DFT results

| compound | space group | system | theory | remark | result | observed |
|---|---|---|---|---|---|---|
| Cu1 Ta1 | No. 123 | - | PW91 | - | average DOS within approximately ±0.2 eV of the Fermi level 0.862 states/eV per atom; average band velocity magnitude at EF 5.049 10⁵ m/s | - |
| C2 V1 W1 | No. 25 | - | optB86b-vdW | - | formation energy from the elements -0.2 eV atom⁻¹ | - |
| Ag1 Zr2 | No. 65 | - | DFT (PBE) | - | average volume per atom 21 Å3/atom | Ag1 Zr2 (I4/mmm): volume = 21.08 Å³/atom (diffraction) |
| S5 Ta1 V1 | No. 107 | external pressure of 4 GPa | vdW-DF-C09 | doubtful: it relaxed to a cell whose proportions differ from the given one's by over 8% | computed band gap 0.0 eV | - |
| ZrOS | F-43m | on the lattice of CeOS | HSE06 hybrid DFT | - | computed band gap 2.1 eV | - |
| Pt2 S8 Sn1 Ti1 | No. 12 | - | GFN1-xTB (tight binding) | doubtful: it relaxed to a cell whose proportions differ from the given one's by over 8% | harmonic average of the effective mass of holes over crystal directions 0.674 m0 | - |
| Hf1 Mo2 N3 | No. 8 | - | DFT (PBEsol) | - | formation energy from the elements -0.9 eV atom⁻¹ | - |
| Bi1 Sb1 | No. 194 | - | WC | doubtful: it includes the strain energy of another functional's geometry | formation energy from the elements 0.1 eV atom⁻¹ | - |
| GaAs | P63/mmc | - | BLYP | - | average DOS within approximately ±0.2 eV of the Fermi level 0.564 states/eV per atom; average band velocity magnitude at EF 6.970 10⁵ m/s; ΔE relative to the ZB phase 466.0 meV atom⁻¹ | - |
| Mo1 S10 Ti2 W2 | - | ultrathin sheet | PET-MAD-S 1.6 (machine-learned potential) | - | formation energy from the elements -1.1 eV atom⁻¹ | - |
| Co1 Fe2 Mn1 | No. 71 | - | MEAM (force field) | - | VRH shear modulus G 63.36 GPa; VRH-averaged elastic modulus E 170.3 GPa; Hill-averaged Poisson ratio 0.344; speed of sound (longitudinal, polycrystalline) 5.748 km s⁻¹; vt (polycrystal) 2.803 km s⁻¹; elastic Debye temperature θD 414.0 K | - |
| Ge2 Mn1 Ni2 | No. 63 | [010], [100] shear strain component = +3.6% | DFT (PBE) | - | total magnetic moment per atom 0.7 μB per atom | - |
| MgZnO2 | P3m1 | +1.5% shear strain between [1-100] and [11-20] | rigid-ion Morse (force field) | - | strain energy per atom 0.268 meV atom⁻¹; shear component of the stress tensor 0.485 GPa | - |
| Br1 Cd1 I1 | No. 156 | - | rev-vdW-DF2 | - | mass per unit volume 5.418 g/cm^3; average nearest-neighbor distance 2.892 angstrom; a 4.156 angstrom; lattice constant c 6.541 angstrom; mean bond length between the Cd site and its 6 nearest neighbours 2.913 angstrom | - |
| ordered Sn0.25Si0.75O2 | No. 5 | +3% uniaxial strain parallel to [010] | DFT (PBEsol) | - | maximum first-shell bond length around oxygen 1.635 angstrom; mean ε_trans 0.056 % | - |
| H2 K1 O3 P1 S1 | No. 8 | ε_biax = +1% in the (010) plane, all other strains zero | DFT (PBEsol) | - | total (electronic + ionic) dielectric constant 7 | - |
| ordered Ga0.8Al0.2P | No. 119 | - | DFT (PBE) | - | total (electronic + ionic) dielectric constant 12 | - |
| AlGaO3 | R3c | - | DFT (PBEsol) | - | average volume per atom 9 Å3/atom | - |
| spinel MgIn2Se4 | - | - | PBE+D2 | doubtful: it includes the strain energy of another functional's geometry | energy per atom referenced to the I-42d structure 5.46 meV atom⁻¹ | - |
| LuNbSe6 | Pm | - | PBE+D3(BJ) | - | average volume per atom 22 Å3/atom | - |
| Co2PdFe | P21/m | -2.25% biaxial strain in the (001) plane, other dimensions held | DFT (PBEsol) | doubtful | strain energy per atom 18.04 meV atom⁻¹ | - |
| α-BeO | - | +1.6% uniaxial strain parallel to [0001] | DFT (PBEsol) | - | average volume per atom 7 Å3/atom | unstrained BeO (P63mc): volume = 6.90 Å³/atom (diffraction) |
| Nb2 S5 | No. 139 | external pressure of 4 GPa | DFT (PBEsol) | - | average volume per atom 31 Å3/atom | - |
| Cu2GeSe3 | Cm | - | DFT-LDA | doubtful: it includes the strain energy of another functional's geometry | formation energy from the elements -0.2 eV atom⁻¹ | Cu2GeSe3 (Cc): formation enthalpy = -170 kJ/mol, or -0.3 eV per atom (at 298 K, by electromotive force measurements) |
| S1 Sn3 Te2 | No. 156 | P3m1 chemical order, 17% hetero-pairs | PET-OMAD-S (machine-learned potential) | - | formation energy from the elements -0.3 eV atom⁻¹ | - |
| Ag3 F8 Li2 Mn1 | No. 1 | - | PBE+U | - | a 5.971 angstrom; lattice parameter b 6.061 angstrom; lattice constant c 6.877 angstrom | - |
| Ba2 Bi1 Nb1 O6 | No. 123 | external pressure of 12 GPa | DFT-LDA | - | average volume per atom 14 Å3/atom | - |
| Ga1 N2 Y1 | No. 166 | - | DFT (PBEsol) | - | harmonic average of the effective mass of holes over crystal directions 0.672 m0 | - |
| SrGe6N8 | Imm2 | on the lattice of SrSi6N8 | GLLB-SC | - | harmonic average of the effective mass of holes over crystal directions 1.367 m0 | - |
| CaF2-type NiSi2 | - | - | LAK | - | lowest ω_opt(Γ) (< 0 if imaginary) 321.6 1/cm | - |
| PdCo | P-3m1 | - | SevenNet-0 (machine-learned potential) | not the ground state | average volume per atom 14 Å3/atom | - |
| Ge1 Sc2 Se2 Te2 | No. 44 | external pressure of 2 GPa | PET-MAD-S 1.6 (machine-learned potential) | - | average volume per atom 26 Å3/atom | - |